Simulation summary

SnGe2O6 in Ima2 (lattice fixed to that of SnSi2O6) was studied in HSE06, where its theoretical band gap equals 4.53 eV.
Within HISS, A15 Nb3In (under an applied pressure of 12 GPa) is found to have a theoretical band gap of 0.00 eV. Experiment gives Nb3In (Pm-3n) at ambient pressure a band gap of 0 eV (a metal, no gap).
Within HISS, Li2HgI4 in I-42m (under an applied pressure of 0.5 GPa) is found to have a theoretical band gap of 3.41 eV.
Within HSE06, Y2CS in R3m is found to have a theoretical band gap of 1.07 eV.